At the PBE0 level, monoclinic Cd₂LuSbO₆ (C2/m, #12) (on the lattice of Ca2LuSbO6) shows a calculated bandgap energy of 3.68 eV.

According to r²SCAN, trigonal CoNi₃Mn₂ (P3m1, #156) has a DOS within ~0.2 eV of E_F of 1.124 states/eV per atom, a DOS spin polarization near E_F of -28.79 % and a largest single-site spin moment (m_max) of 2.258 μB.

At the LDA level, orthorhombic CoCu₃ (Cmmm, #65) (on the lattice of CoPt3) shows a DOS within ~0.2 eV of E_F of 1.086 states/eV per atom, an avg. Fermi velocity v_F of 2.414 10⁵ m/s, a DOS spin polarization near E_F of -70.26 %, a largest single-site spin moment (m_max) of 1.629 μB and a M_orb for the most magnetic atomic species of 0.166 μB.

According to PBEsol, B20 MnSi (P213) (at 10 GPa) has an a-axis length of 4.409 Å, a calculated density of 6.433 g/cm3, a mean nearest-neighbor separation of 2.234 Å, a minimum first-shell distance around Mn of 2.234 Å, a longest Mn–X distance (X = first-shell neighbor) of 2.705 Å and a volume strain ε_V of -4.082 %. Experimentally, MnSi (P213) at ambient pressure has a density of 5.9 g/cm³ (288 K). Experimentally, MnSi (cubic, P213) at ambient pressure has a = 4.56 Å.

At the PET-MAD-S 1.6 (machine-learned potential) level, TaTiNbMo3 (P21/m) shows a Hill shear modulus of 64.51 GPa, a Hill Young's modulus E_H of 169.7 GPa, a highest Gamma-point phonon wavenumber of the calculated cell of 250.3 1/cm, a configurational energy (P2/m ordering taken as zero) of -1.149 meV per atom, a Poisson's ratio (Hill) of 0.316 and a longitudinal wave velocity of the polycrystalline aggregate of 4.860 km s⁻¹.

At the MACE-MPA-0 (machine-learned potential) level, rhombohedral TiSn₃S₈ (R3̄m, #166) (+2% biaxial strain in the (11-20) plane) shows a volume per atom of 23.6 Å³ per atom.

According to PET-OMat-S (machine-learned potential), orthorhombic Hf₄Ru₃Co (Pmmm, #47) has a K_0 of 184 GPa.

According to HSE06, monoclinic Ti₂NbVO₈ (P2/m, #10) (+1.5% biaxial strain in the (001) plane, other dimensions held) has a calculated bandgap energy of 2.02 eV.

At the r²SCAN level, tetragonal Ga₂BP₂As (I4̄m2, #119) shows a K_0 of 100 GPa.

At the HSE06+D3(BJ) level, tetragonal KCuBi₂O₂S₂ (P4̄m2, #115) shows a calculated min. direct gap of 2.111 eV.

At the r²SCAN level, Sc2GeS4 (C2/m) shows a ΔE_f of -1.57 eV atom⁻¹.

According to r²SCAN, tetragonal BaLaTi₂N₅ (P4/mmm, #123) (+1.5% uniaxial strain along [001], other dimensions held) has a reflectance R at λ = 589 nm of 21.54 %, a refractive index at 589 nm of 2.555, an extinction coefficient at 589 nm of 0.623, a refractive index at 193 nm of 1.954 and an extinction coefficient at 193 nm of 1.266.

At the HSE06 level, tetragonal SrNi₂SiGe (I4mm, #107) shows a volume per atom of 17.4 Å³ per atom.

According to r²SCAN, tetragonal Ca₂FeIr₄Ge₃ (P4̄m2, #115) has a ΔE_f of -0.63 eV atom⁻¹.

At the BEEF-vdW level, tetragonal SrRuO₃ (I4/mcm, #140) shows a volume per atom of 12.7 Å³ per atom. Experiment gives SrRuO3 (Pnma) a volume of 12.08 Å³/atom (diffraction).

At the RPA@r2SCAN level, cubic WRh₃ (Pm3̄m, #221) shows a ΔE_f of -0.21 eV atom⁻¹.